Task: estimate the DFT-r2SCAN result for ordered Ge0.5Si2.5N4 (space group Pm) ((001)-plane biaxial strain: +1%).
Answer: lattice constant a 7.739 Å, cell length b 2.964 Å, c 7.662 Å, ρ 3.556 g cm⁻³, ⟨d_NN⟩ 1.741 Å and shortest bond length from N to its first coordination sphere 1.713 Å

Q: What does PET-MAD-S 1.6 (machine-learned potential) give for MgSnSiO5 (space group Amm2) (+2.4% strain along the [001] axis, no transverse cell relaxation)?
A: The energy difference ΔE with respect to the unstrained lattice is 6.243 meV/atom and the σ (uniaxial, tension positive) is 7.335 GPa.

Q: What does rev-vdW-DF2 give for ZnGeO2 (space group P4mm)?
A: The V/N is 15.0 Å3/atom.

Task: estimate the TPSS result for NiSi (space group Pmmn) (-0.75% uniaxial strain along [100]).
Answer: V/N 11.3 Å3/atom
As measured, unstrained NiSi (Pnma) has a volume of 12.09 Å³/atom (diffraction).

Q: What does DFT-PBEsol give for AuCr2GaO4 (gold chromium gallium oxide) (space group C2/m) (remark: not the ground state)?
A: The V/N is 11.5 Å3/atom.

Task: estimate the SCAN result for InGaAl2N4 (indium gallium aluminum nitride) (space group Pm).
Answer: V/N 11.8 Å3/atom

Task: estimate the MACE-MPA-0 (machine-learned potential) result for ordered GaAs0.5Sb0.5 (space group Pmm2) ((100)-plane biaxial strain: -1.2%).
Answer: energy difference ΔE with respect to the unstrained lattice 2.596 meV/atom and ⟨σ_∥⟩ (tension positive) -1.311 GPa

Q: What does DFT-r2SCAN give for Sr2RuTaO6 (strontium ruthenium tantalum oxide) (space group P4/mmm) ((001)-plane biaxial strain: +1.6%)?
A: The V/N is 13.1 Å3/atom.

Q: What does PBE+D3(BJ) give for indium orthoarsenate (space group P3_121)?
A: The effective mass of electrons is 0.38 m0.

Q: What does DFT-PBEsol give for Mn2PtGa (space group Pmmm) (+2% uniaxial strain along [010], other dimensions held)?
A: The ⟨d_NN⟩ is 2.623 Å, the shortest bond length from Mn to its first coordination sphere is 2.621 Å and the first-shell Mn bond distance (max.) is 2.748 Å.

Task: estimate the DFT-PBEsol result for tetranickel nitride (space group Pm-3m).
Answer: largest atomic spin magnetic moment 0.640 μ_B

Task: estimate the SevenNet-0 (machine-learned potential) result for GdLuO3 (gadolinium lutetium oxide) (space group P3m1).
Answer: shear modulus (VRH average) 32.53 GPa, modulus of elasticity (Hill average) 90.79 GPa, elastic stiffness constant C11 236.6 GPa, elastic stiffness constant C12 150.4 GPa, elastic stiffness constant C13 99.06 GPa and elastic stiffness constant C33 172.8 GPa

Task: estimate the DFT-PBEsol result for huntite-type YSc3B4O12.
Answer: ρ 3.552 g cm⁻³, ⟨d_NN⟩ 1.533 Å, lattice constant a 9.745 Å, c 7.829 Å and mean distance between the yttrium site and the 6 closest atoms 2.356 Å

Q: What does DFT-PBEsol give for ordered Sn0.5Si0.5O2 (space group P2) ((100)-plane biaxial strain: -1.2%)?
A: The effective mass of electrons is 0.45 m0.

Task: estimate the PBE+U result for CoHfF6 (cobalt hafnium fluoride) (space group Cmme).
Answer: formation enthalpy -3.40 eV per atom

Task: estimate the DFT-r2SCAN result for MoSeTe (space group Pmmn).
Answer: harmonic mean of the directional hole effective masses 1.347 m0

Q: What does PBE+D3(BJ) give for HfSnS4 (hafnium tin sulfide) (space group P-3m1) ([11-20] axis strained uniaxially by +0.5%)?
A: The energy difference ΔE with respect to the unstrained lattice is 0.219 meV/atom and the σ (uniaxial, tension positive) is 0.625 GPa.

Task: estimate the DFT-PBEsol result for Cs2Sn2Cl3Br3 (space group Pmm2) (-2.4% biaxial strain in the (001) plane).
Answer: V/N 35.0 Å3/atom

Task: estimate the DFT-PBEsol result for Mo2N (space group I41/amd) (-1.5% biaxial strain in the (001) plane).
Answer: lattice constant a 4.152 Å, c 8.082 Å, ρ 9.815 g cm⁻³, ⟨d_NN⟩ 2.077 Å, shortest bond length from N to its first coordination sphere 2.077 Å and first-shell N bond distance (max.) 2.090 Å
Experimentally, unstrained Mo2N (tetragonal, I41/amd) has a = 4.21, c = 8.06 Å. Experimentally, unstrained Mo2N (β, tetragonal, I41/amd) has a density of 9.3 g/cm³.

Q: What does PW91 give for CsAgO (cesium silver oxide) (space group I4/mmm) (initial symmetry I-4m2)?
A: The total energy with respect to the I4/mmm structure is 0.00 meV/atom.

Q: What does TPSS give for TiMoC (space group P3m1) (+0.5% uniaxial strain along [0001])?
A: The density of electronic states g(E) within roughly 0.2 eV on either side of the Fermi level is 0.547 states/eV per atom and the average Fermi velocity is 2.019 10⁵ m/s.

Task: estimate the DFT-PBEsol result for SrPbTi2O6 (strontium lead titanium oxide) (space group P4/mmm).
Answer: incompressibility 188 GPa

Task: estimate the r2SCANh result for CdHg2Zn2Te5 (cadmium mercury zinc telluride) (space group Imm2) ([100] axis strained uniaxially by +0.75%).
Answer: calculated E_g^dir 1.054 eV

Task: estimate the DFT-PBEsol result for Cu12AlZnBi2 intermetallic (space group P-6m2) ([11-20] axis strained uniaxially by -0.8%).
Answer: V/N 13.7 Å3/atom